Computed values

At the r²SCAN+rVV10 level, Ga replacing Ge in Sn$_2$GeSi$_3$N$_8$ in No. 12 (1 in 4) shows a calculated width of the largest electronic gap close to E$_F$ of 1.817 eV and a calculated energy of the lowest unoccupied state relative to the highest occupied state of 0.000 eV.
In the lab, undoped AgNCO (Cmcm) shows an optical gap of 4.0 eV (optical). At the r²SCAN+D3(BJ) level, Ti substituting for Ag in AgNCO in Cmcm (8.33% Ti) (remark: doubtful: the moment doesn't fit the electron count, so bands are partly filled on this k-mesh) shows a calculated width of the largest electronic gap close to E$_F$ of 1.353 eV and a calculated energy of the lowest unoccupied state relative to the highest occupied state of 0.000 eV.
At the HSE06 hybrid DFT level, Ag replacing Cu in KCuH$_2$ in No. 12 (1 in 8) shows a calculated width of the largest electronic gap close to E$_F$ of 2.188 eV and a calculated energy of the lowest unoccupied state relative to the highest occupied state of 2.188 eV.
According to r2SCAN meta-GGA, a neutral O vacancy (site 1 of 2) in ScSi$_2$TaO$_8$ in No. 82 (48-atom cell) has a calculated width of the largest electronic gap close to E$_F$ of 1.977 eV and a calculated energy of the lowest unoccupied state relative to the highest occupied state of 1.977 eV.
At the SCAN+rVV10 level, Cd$_5$HgTe$_6$ in No. 146 shows a calculated width of the largest electronic gap close to E$_F$ of 0.568 eV and a calculated energy of the lowest unoccupied state relative to the highest occupied state of 0.568 eV.
At the HSE06 hybrid DFT level, AsNbO$_4$ in No. 7 shows a calculated width of the largest electronic gap close to E$_F$ of 3.232 eV and a calculated energy of the lowest unoccupied state relative to the highest occupied state of 3.232 eV.
At the LC-ωPBE level, LiCa$_2$NTe in No. 123 shows a calculated width of the largest electronic gap close to E$_F$ of 6.215 eV and a calculated energy of the lowest unoccupied state relative to the highest occupied state of 6.215 eV.
At the PBE0 level, CsLiHgTe2 in I-4m2 shows a calculated width of the largest electronic gap close to E$_F$ of 2.080 eV and a calculated energy of the lowest unoccupied state relative to the highest occupied state of 2.080 eV.
Measurements on undoped GaTaO4 (P2/c) find a band gap of 4.61 eV (powder, diffuse reflectance). According to DD-r²SCANH, a neutral native O interstitial in GaTaO$_4$ in No. 30 (24-atom cell) has a calculated width of the largest electronic gap close to E$_F$ of 6.031 eV and a calculated energy of the lowest unoccupied state relative to the highest occupied state of 6.031 eV.
In the lab, undoped MgCu2SiS4 (orthorhombic, Pmn21) shows a band gap of 3.2 eV. According to PBEsol+D3(BJ), Sb substituting for Si in MgCu2SiS4 in Pmn21 (1 in 4) (remark: doubtful: the moment doesn't fit the electron count, so bands are partly filled on this k-mesh) has a calculated width of the largest electronic gap close to E$_F$ of 1.211 eV and a calculated energy of the lowest unoccupied state relative to the highest occupied state of 0.000 eV.
According to DFT-LDA, neutral Ga on the Al site (site 3 of 3) in In$_3$GaAl$_3$N$_7$ in No. 8 (42-atom cell) has a calculated width of the largest electronic gap close to E$_F$ of 1.135 eV and a calculated energy of the lowest unoccupied state relative to the highest occupied state of 1.135 eV.
According to r2SCAN meta-GGA, Mg replacing Cu (site 1 of 2) in Cu$_2$InAlO$_4$ in No. 51 (1 in 8) has a calculated width of the largest electronic gap close to E$_F$ of 0.926 eV and a calculated energy of the lowest unoccupied state relative to the highest occupied state of 0.000 eV.
According to HSE12s, YAP (YAlO$_3$) has a calculated width of the largest electronic gap close to E$_F$ of 7.789 eV and a calculated energy of the lowest unoccupied state relative to the highest occupied state of 7.789 eV.
At the HSE06 hybrid DFT level, Ag replacing Pd in K$_2$PdF$_6$ in No. 164 (1 in 6) shows a calculated width of the largest electronic gap close to E$_F$ of 1.481 eV, a calculated energy of the lowest unoccupied state relative to the highest occupied state of 1.456 eV, a net magnetic moment of the simulation cell (spin only) of 1 μB and a maximum site-projected spin moment of 0.371 μB.
According to HSEsol, neutral interstitial He in LiVF$_6$ in No. 12 (32-atom cell) has a calculated width of the largest electronic gap close to E$_F$ of 4.889 eV and a calculated energy of the lowest unoccupied state relative to the highest occupied state of 4.889 eV.
In the lab, UO3 (phase not stated) shows a band gap of 2.3 eV. At the GAM level, eta-UO$_3$ shows a calculated width of the largest electronic gap close to E$_F$ of 1.641 eV and a calculated energy of the lowest unoccupied state relative to the highest occupied state of 1.641 eV.
At the DFT-LDA level, Pd replacing Ge (site 1 of 2) in ZrTiGe$_2$O$_8$ in No. 3 (1 in 4) shows a calculated width of the largest electronic gap close to E$_F$ of 1.679 eV and a calculated energy of the lowest unoccupied state relative to the highest occupied state of 1.679 eV.
At the DD-r²SCANH level, Mn replacing Li (12-fold site) in Li$_8$PtO$_6$ in No. 148 (12.5% Mn) shows a calculated width of the largest electronic gap close to E$_F$ of 4.574 eV, a calculated energy of the lowest unoccupied state relative to the highest occupied state of 4.574 eV, a net magnetic moment of the simulation cell (spin only) of 4 μB and a maximum site-projected spin moment of 3.446 μB.
At the HSE06 hybrid DFT level, K$_2$MnCl$_4$Br$_2$ in No. 139 shows a calculated width of the largest electronic gap close to E$_F$ of 1.227 eV, a calculated energy of the lowest unoccupied state relative to the highest occupied state of 1.227 eV and a maximum site-projected spin moment of 3.324 μB.
Experiment gives ZrSSe (alloy, P-3m1) a band gap of 1.32 eV (optical absorption). At the r²SCAN+D3(BJ) level, ZrSSe in P3m1 shows a calculated width of the largest electronic gap close to E$_F$ of 0.583 eV and a calculated energy of the lowest unoccupied state relative to the highest occupied state of 0.583 eV.
According to mTASK, a neutral Cd vacancy in CsLiCdO2 in C2/m (30-atom cell) has a calculated width of the largest electronic gap close to E$_F$ of 3.225 eV and a calculated energy of the lowest unoccupied state relative to the highest occupied state of 0.000 eV.
Measurements on MgSiO3 (enstatite, Pbca) find a band gap of 8.8 eV (300 K, normal-incidence specular reflectance). At the DD-RSH-CAM level, MgSiO$_3$ post-perovskite in No. 63 shows a calculated width of the largest electronic gap close to E$_F$ of 9.044 eV and a calculated energy of the lowest unoccupied state relative to the highest occupied state of 9.044 eV.
According to HSE12s, Pb replacing Cr in KCrS$_2$ in No. 160 (1 in 7) has a calculated width of the largest electronic gap close to E$_F$ of 0.894 eV, a calculated energy of the lowest unoccupied state relative to the highest occupied state of 0.894 eV, a net magnetic moment of the simulation cell (spin only) of 17 μB and a maximum site-projected spin moment of 3.077 μB.
Experimentally, undoped HfS3 (ZrSe3 type, P21/m) has an optical gap of 2.8 eV (optical absorption). According to HSE06+D3(BJ), Au replacing S (site 1 of 3) in HfS$_3$ in No. 11 (1 in 24) (remark: doubtful) has a calculated width of the largest electronic gap close to E$_F$ of 0.687 eV, a net magnetic moment of the simulation cell (spin only) of 0.000 μB and a maximum site-projected spin moment of 0.000 μB.
Experiment gives MgZn2O3 (alloy, P63mc) a band gap of 3.99 eV (film, optical transmission). According to HSE06 hybrid DFT, Cd replacing Zn (site 4 of 4) in MgZn$_2$O$_3$ in No. 6 (1 in 16) has a calculated width of the largest electronic gap close to E$_F$ of 2.980 eV and a calculated energy of the lowest unoccupied state relative to the highest occupied state of 2.980 eV.
According to DFT (PBEsol), a neutral As vacancy (next to 4 Ga) in Ga4BAs5 in I-4 (40-atom cell) has a calculated width of the largest electronic gap close to E$_F$ of 0.353 eV and a calculated energy of the lowest unoccupied state relative to the highest occupied state of 0.000 eV.
According to HSE06 hybrid DFT, a neutral S vacancy (next to 2 La, 1 Na and 3 Sr) in NaSr$_2$LaS$_4$ in No. 10 (32-atom cell) has a calculated width of the largest electronic gap close to E$_F$ of 2.184 eV, a calculated energy of the lowest unoccupied state relative to the highest occupied state of 0.164 eV, a net magnetic moment of the simulation cell (spin only) of 0.000 μB and a maximum site-projected spin moment of 0.001 μB.
At the HSE03 level, a 2D slab of InGaTe$_2$ shows a calculated width of the largest electronic gap close to E$_F$ of 1.867 eV and a calculated energy of the lowest unoccupied state relative to the highest occupied state of 1.867 eV.
At the HISS level, a sheet of Pt3TeS4Se shows a calculated width of the largest electronic gap close to E$_F$ of 2.570 eV and a calculated energy of the lowest unoccupied state relative to the highest occupied state of 2.570 eV.
At the DFT (PBEsol) level, LaTlSeTe in R3m shows a calculated width of the largest electronic gap close to E$_F$ of 1.143 eV and a calculated energy of the lowest unoccupied state relative to the highest occupied state of 1.143 eV.
At the MS-B86bl level, a neutral F vacancy in TeP$_2$O$_6$F$_2$ in No. 147 (33-atom cell) shows a calculated width of the largest electronic gap close to E$_F$ of 1.490 eV and a calculated energy of the lowest unoccupied state relative to the highest occupied state of 1.490 eV.
Measurements on undoped K2Sn2S5 (monoclinic, C2/c) find a band gap of 2.36 eV. At the HSE06 hybrid DFT level, Se replacing S (site 1 of 3) in K$_2$Sn$_2$S$_5$ in No. 15 (1 in 20) shows a calculated width of the largest electronic gap close to E$_F$ of 2.394 eV and a calculated energy of the lowest unoccupied state relative to the highest occupied state of 2.394 eV.